HSEsol predicts that rhombohedral Cd2 Pb2 Sn1 Te5 (R3m) (remark: doubtful: the gap is so narrow that the bands may be crossed or inverted) has a calculated smallest direct gap of 0.909 eV.
MACE-MPA-0 (machine-learned potential) predicts that monoclinic Ge1 Sn3 V4 (Cm) has a formation energy per atom of 0.23 eV atom⁻¹.
PW91 predicts that tetragonal Co1 Ni6 Pt1 (P4/mmm) has a D(E) averaged from about 0.2 eV below to about 0.2 eV above E$_F$ of 1.418 states/eV per atom, a spin polarization near E$_F$ of -71.52 % and a largest on-site spin moment of 1.801 μB.
GFN1-xTB (tight binding) predicts that tetragonal Ga2 In1 N3 (I$\bar{4}$m2) (+1% [001] uniaxial strain) has a volume of 14.2 Å³ per atom.
optB88-vdW predicts that CsRbHfF6 (P3m1) (remark: doubtful: it includes the strain energy of another functional's geometry) has a formation energy per atom of -3.69 eV atom⁻¹.
mBJ gives rhombohedral Bi1 O6 Pb2 Ta1 (R$\bar{3}$) (+2% [11$\bar{2}$0] uniaxial strain) an average electron effective mass of 0.71 m_e.
GGA-PBE predicts that orthorhombic Mg1 O4 Zn3 (Amm2) (+2.25% [001] uniaxial strain) has a calculated smallest direct gap of 1.219 eV. In the lab, Mg0.25Zn0.75O (alloy, wurtzite, P63mc) shows a band gap of 3.8 eV (film, 300 K, optical absorption).
rev-vdW-DF2 predicts that CdCuO2 (P4/mmm) has a D(E) averaged from about 0.2 eV below to about 0.2 eV above E$_F$ of 0.193 states/eV per atom and a ⟨v$_F$⟩ of 6.138 10⁵ m/s.
GGA-PBEsol gives tetragonal Ge2 Re1 (I4/mmm) a compression modulus of 188 GPa.
LAK predicts that a sheet of GeP has a conduction band minimum below the vacuum level of 3.72 eV.
r²SCAN predicts that rhombohedral Cr3 O6 Ti1 (R3) has a DOS at the Fermi level of 0.240 states/eV per atom, a spin polarization near E$_F$ of -100 % and a largest on-site spin moment of 2.815 μB.
MACE-MPA-0 (machine-learned potential) gives MnSe (P63/mmc) (+1.5% biaxial strain in the (10-10) plane, other dimensions held) an E(ε) − E(0) of 3.648 meV per atom and an avg. in-plane stress (+ = tension) of 1.901 GPa.
PW91 predicts that monoclinic O8 Ti3 W1 (P2/m) ([010]–[001] shear strain: +2.25%) (remark: doubtful) has a D(E) averaged from about 0.4 eV below to about 0.4 eV above E$_F$ of 0.404 states/eV per atom.
revPBE+D3 gives hexagonal Ga2 S1 Se1 (P6$_3$mc) (+1.5% (0001) biaxial strain) an average electron effective mass of 0.14 m_e.
PBEsol+D3(BJ) gives In5C3N (P63mc) (remark: doubtful: it includes the strain energy of another functional's geometry) a formation energy per atom of 0.76 eV atom⁻¹.
GFN1-xTB (tight binding) predicts that trigonal C1 Ge1 Si2 (P3m1) has a D(E) averaged from about 0.2 eV below to about 0.2 eV above E$_F$ of 0.071 states/eV per atom.
GGA-PBE gives trigonal Co7 Pd2 Sn3 (P3m1) a D(E) averaged from about 0.4 eV below to about 0.4 eV above E$_F$ of 1.172 states/eV per atom, a spin polarization near E$_F$ of -63.58 % and a largest on-site spin moment of 1.773 μB.
GGA-PBEsol predicts that orthorhombic Bi2 Ga1 In1 N8 Sc4 (Cmmm) has a ρ of 7.402 g cm⁻³, an avg. NN distance r$_{NN}$ of 2.242 angstrom, a lattice parameter a of 6.601 angstrom, a lattice parameter b of 9.209 angstrom, a c of 6.602 angstrom and an average Bi-site bond length (6 nearest neighbors) of 2.370 angstrom.
GGA-PBE gives NbTi3O8 (C2/m) (-2.4% uniaxial strain along [100]) (remark: doubtful) a D(E) averaged from about 0.4 eV below to about 0.4 eV above E$_F$ of 0.357 states/eV per atom and a spin polarization near E$_F$ of 24.61 %.
TPSS predicts that cubic C1 Ca3 Te1 (Pm$\bar{3}$m) has a compression modulus of 44 GPa.
GGA-PBE gives monoclinic S8 Sn1 Ti2 W1 (C2/m) (+1% [001] uniaxial strain) a volume of 21.5 Å³ per atom.
DFT-LDA predicts that a two-dimensional crystal of Cl1 Sc1 Te1 (uniaxial strain of -1% parallel to the shortest primitive vector) has an ionization energy of 7.05 eV.
GGA-PBEsol predicts that rhombohedral Ba1 I1 P1 Zr1 (R3m) (-2.4% (10$\bar{1}$0) biaxial strain) has a (10$\bar{1}$0) out-of-plane strain of 2.506 %.
GGA-PBEsol predicts that trigonal Cd1 Hg1 S1 Se1 (P3m1) (+1.6% [0001] uniaxial strain) has a lowest zone-center optical phonon frequency (negative if imaginary) of 27.98 1/cm.
GGA-PBEsol predicts that tetragonal O6 Ru1 Sr2 Zr1 (P4/mmm) (-1.5% [001] uniaxial strain) has a mean ε$_{trans}$ of 0.377 %.
SevenNet-l3i5 (machine-learned potential) gives trigonal Cd1 Pb1 Te2 (P3m1) a lowest zone-center optical phonon frequency (negative if imaginary) of 14.16 1/cm.
GFN1-xTB (tight binding) predicts that orthorhombic Al1 As4 Ga3 (Pmm2) has a volume of 23.4 Å³ per atom.
MACE-MPA-0 (machine-learned potential) predicts that rhombohedral Cs2 O6 S1 Se1 Zn1 (R$\bar{3}$m) (+1% (0001) biaxial strain) has an E(ε) − E(0) of 1.294 meV per atom and an avg. in-plane stress (+ = tension) of 1.122 GPa.
PBE+D3(BJ) gives HfSnSe4 (P-3m1) (+1.6% biaxial strain in the (0001) plane) a lattice parameter a of 3.833 angstrom, a c of 12.07 angstrom, a ρ of 6.632 g cm⁻³, an avg. NN distance r$_{NN}$ of 2.710 angstrom, a min. Sn–1NN distance of 2.728 angstrom and a largest Sn–ligand distance in the first coordination shell of 2.728 angstrom.
GGA-PBEsol gives orthorhombic Hf1 O6 Sr2 Zr1 (Amm2) (at 4 GPa) an average electron effective mass of 0.54 m_e.
PBE+D3(BJ) gives monoclinic Re1 Se4 W1 (P2$_1$/m) (at 2 GPa) a lattice parameter a of 5.863 angstrom, a lattice parameter b of 3.259 angstrom, a c of 12.31 angstrom, a ρ of 9.745 g cm⁻³, an avg. NN distance r$_{NN}$ of 2.515 angstrom and a min. W–1NN distance of 2.514 angstrom.
rev-vdW-DF2 gives monoclinic Cr1 O6 W1 (P2$_1$/m) a volume of 12.2 Å³ per atom.